InGa2Se4 (P-42m); r²SCAN+rVV10 (remark: elastically unstable); volumetric mass density 4.97 g/cm³
BaCuAs2 (Fmm2); DFT (r2SCAN); L* (CIELAB colour) 65; CIELAB red-green coordinate a* 5; colour coordinate b* 1; metric chroma C*ab 5
La2Au6Al3 (R-3c); DFT (r2SCAN); modulus of elasticity in shear 34.7 GPa; Young's modulus of elasticity 94.3 GPa; Poisson's ratio σ 0.36; volumetric mass density 11.5 g/cm³; bulk modulus of elasticity 112 GPa; universal elastic anisotropy (AU) 0.15
Ca5Al2Bi6 (Pbam); r²SCAN+rVV10; elastic stiffness C44 24.2 GPa; elastic stiffness C55 24.2 GPa; elastic stiffness C66 24.3 GPa
BiFe(AsO4)2 (I-4m2); r²SCAN+U; volumetric mass density 5.93 g/cm³
Tl2NpF6 (Cmcm); r²SCAN+U; net spin moment 0.33 μB/atom
AgGaP2Se6 (P-31c); r²SCAN+rVV10; Se 4p electron count per atom (filled states) 4.4; DOS-weighted average of E − E_VBM over occupied Se 4p states -2.92 eV
La2Pd3AuSn4 (P-4m2); DFT (r2SCAN); L* (CIELAB colour) 77; CIELAB red-green coordinate a* 0.00; colour coordinate b* 15; metric chroma C*ab 15
Sb2SeBr (R-3m); r²SCAN+rVV10; energy above the ground-state hull 53 meV per atom; atomisation energy per atom 2.76 eV/atom; volumetric mass density 5.35 g/cm³; formation energy with SOC -0.310 eV/atom
BiTiS3 (Pnma); r²SCAN+rVV10; elastic stiffness C44 24.4 GPa; elastic stiffness C55 22.7 GPa; elastic stiffness C66 44.1 GPa
BaRhSn5 (P4/mmm); DFT (r2SCAN); worst-axis resistivity scaling figure of merit ρ0 × λ 34.7 ×10⁻¹⁶ Ω m²
Y4MgS5 (I4/m); DFT (r2SCAN); imaginary dielectric function ε2 (interband only) at 0.5 eV 48; imaginary dielectric function ε2 (interband only) at 0.75 eV 40; imaginary dielectric function ε2 (interband only) at 1 eV 20; imaginary dielectric function ε2 (interband only) at 1.25 eV 9.0; imaginary dielectric function ε2 (interband only) at 1.5 eV 5.6; imaginary dielectric function ε2 (interband only) at 2 eV 3.3
La3IrBr3 (I4132); r²SCAN+rVV10; V/N 31.8 Å^3/atom [expt.: volume = 32.22 Å³/atom (293 K, diffraction)]
Y3ScO6 (R-3); DFT (r2SCAN); Y 4d electron count per atom (filled states) 1.2; DOS-weighted average of E − E_VBM over occupied Y 4d states -1.92 eV; Sc 3d electron count per atom (filled states) 1.2; DOS-weighted average of E − E_VBM over occupied Sc 3d states -1.95 eV; O 2p electron count per atom (filled states) 5.0; DOS-weighted average of E − E_VBM over occupied O 2p states -1.38 eV
Ba2PuO3N (Immm); DFT (r2SCAN); Pu–N nearest-neighbor distance 2.10 Å; Pu–O nearest-neighbor distance 2.20 Å; Ba–O nearest-neighbor distance 2.61 Å
RbHgF5 (C2/m); DFT (r2SCAN); compression modulus 21 GPa